DFT results

Formula	Space group	Case	observed	Method	Remark	Result
hexagonal B2NP	No. 187	-	-	rev-vdW-DF2	-	atomic volume 12.3 Å3/atom
TiO2	P3121	-	TiO2 (anatase, I41/amd): smallest direct gap = 3.5 eV	HSE06	-	computed min. direct gap 4.969 eV
tetragonal platinum sulfide PtS	No. 131	[110], [001] shear strain component = +5.4%	-	GFN1-xTB (tight binding)	doubtful: it relaxed to a cell whose proportions differ from the given one's by over 8%	E_strained − E_unstrained 2.911 meV atom⁻¹; shear stress σs 0.933 GPa
IrNi3Ge2Si2	Pm	+3% biaxial strain in the (001) plane	-	revPBE	-	electronic DOS in a window of about ±0.2 eV centered on the Fermi energy 0.326 states/eV per atom; E_strained − E_unstrained 16.58 meV atom⁻¹; ⟨σ∥⟩ (tension positive) 6.107 GPa
CaTi2O4	Cmcm	-	volume = 10.87 Å³/atom (diffraction)	GFN1-xTB (tight binding)	-	atomic volume 7.5 Å3/atom
tetragonal lead hafnium zirconium oxide Pb2HfZrO6	No. 123	-	-	HSE06	-	computed min. direct gap 3.491 eV
tetragonal Sc-V-Zn compound ScVZn2	No. 123	[100], [001] shear strain component = +3.6%	-	MACE-MPA-0 (machine-learned potential)	-	E_strained − E_unstrained 4.577 meV atom⁻¹; shear stress σs 2.498 GPa
rock-salt AlN	-	-	AlN (F-43m): smallest direct gap = 5.93 eV (film, spectroscopic ellipsometry)	GW (G0W0@PBE)	-	computed min. direct gap 7.313 eV
trigonal CrMnPSb	No. 156	-	-	PET-OMat-S (machine-learned potential)	-	atomic volume 16.4 Å3/atom
Mo2V2S7Se	Pm	-1% uniaxial strain along [001]	-	r2SCAN+rVV10	-	electronic DOS in a window of about ±0.4 eV centered on the Fermi energy 0.183 states/eV per atom; electron spin polarization in an energy window around EF -40.12 %; maximum spin magnetic moment on a single atom 0.956 μB
cubic cesium telluride Cs2Te	No. 225	-	-	PBE	-	bulk modulus K 10 GPa
cubic perovskite SrZrO3	-	-	SrZrO3 (Pnma): volume = 13.79 Å³/atom (diffraction)	LDA	-	atomic volume 13.7 Å3/atom
CoVS2Br2	-	sheet	-	LDA	-	lattice constant a 3.343 Å; unit-cell edge length b 4.421 Å; ⟨dNN⟩ 2.303 Å; out-of-plane distance between the outermost atoms 5.666 Å; minimum first-shell distance around V 2.338 Å; longest V–neighbour distance in the first coordination sphere 2.475 Å
orthorhombic cobalt nickel silicide CoNi3Si8	No. 65	[001] axis strained uniaxially by +1.5%	-	MACE-MPA-0 (machine-learned potential)	-	atomic volume 13.3 Å3/atom
orthorhombic InAl3B4N8	No. 25	using the GaAl3B4N8 cell parameters	-	PBE+D3(BJ)	-	⟨dNN⟩ 1.567 Å; average distance from the In site to its 3 nearest neighbors 1.869 Å
rhombohedral yttrium tantalum carbide YTaC2	No. 166	-	-	PBE	-	total density of states (TDOS) at EF 0.164 states/eV per atom; average band velocity magnitude at EF 5.684 10⁵ m/s
hexagonal tungsten molybdenum selenide WMoSe4	No. 187	+2% biaxial strain parallel to (0001), zero out-of-plane strain	Mo0.5W0.5Se2 (monolayer, P63/mmc): optical gap = 1.63 eV (monolayer, 12 K, photoluminescence)	r2SCAN	-	computed electronic band gap 0.83 eV
rhombohedral hafnium tin sulfide HfSn3S8	No. 166	-	-	PBE	-	E_form -0.62 eV atom⁻¹
cubic Ge3N4	No. 220	-	-	r2SCAN	-	ΔE relative to P31c 57.05 meV atom⁻¹
trigonal zirconium chromium nitride ZrCrN2	No. 164	-	-	SevenNet-l3i5 (machine-learned potential)	not the ground state	Hill shear modulus 77.99 GPa; Young's modulus (Voigt–Reuss–Hill average) 204.5 GPa; single-crystal elastic constant C11 269.3 GPa; single-crystal elastic constant C12 93.01 GPa; single-crystal elastic constant C13 133.8 GPa; single-crystal elastic constant C33 419.2 GPa
tetragonal lead niobium zirconium oxide Pb2NbZrO6	No. 123	biaxial ε∥ = -1.5%, (001) plane	-	PBE	-	strain component in the direction normal to (001) 1.081 %
hexagonal SiC	No. 194	-	-	LDA	doubtful: it includes the strain energy of another functional's geometry	ΔE relative to R3m 774.8 meV atom⁻¹
monoclinic KCrAs2S7	No. 5	+2.4% biaxial strain parallel to (001), zero out-of-plane strain	-	PBE	-	maximum spin magnetic moment on a single atom 2.839 μB
orthorhombic W-Mo compound WMo	No. 65	+2% biaxial strain parallel to (001), zero out-of-plane strain	-	EAM (force field)	-	E_strained − E_unstrained 24.78 meV atom⁻¹; ⟨σ∥⟩ (tension positive) 11.93 GPa
tetragonal strontium cadmium oxide SrCdO2	No. 123	-	-	PBE	-	E_form -1.84 eV atom⁻¹
InAlN2	P3m1	+2% biaxial strain in the (10-10) plane, other dimensions held	-	PBEsol	-	E_strained − E_unstrained 11.96 meV atom⁻¹; ⟨σ∥⟩ (tension positive) 7.247 GPa
orthorhombic tungsten molybdenum selenide WMo3Se8	No. 25	biaxial ε∥ = +0.75%, (010) plane	-	r2SCAN+rVV10	-	atomic volume 21.0 Å3/atom
monoclinic sodium cobalt aluminum oxide Na2CoAlO4	No. 12	[001] axis strained uniaxially by -2.4%	-	PBEsol	-	atomic volume 9.2 Å3/atom
PdNiSi	F-43m	-	-	LDA	-	atomic volume 13.8 Å3/atom
hexagonal strontium rhenium hydride SrReH9	No. 194	-	-	PET-OMat-S+D3(BJ) (machine-learned potential)	-	atomic volume 8.8 Å3/atom
trigonal Ag-Cu-Al compound AgCuAl	No. 156	-	-	vdW-DF2	-	electronic DOS in a window of about ±0.2 eV centered on the Fermi energy 0.295 states/eV per atom; average band velocity magnitude at EF 9.618 10⁵ m/s
cubic Nb-Co compound NbCo	No. 221	-	-	PET-OMat-S (machine-learned potential)	-	bulk modulus K 177 GPa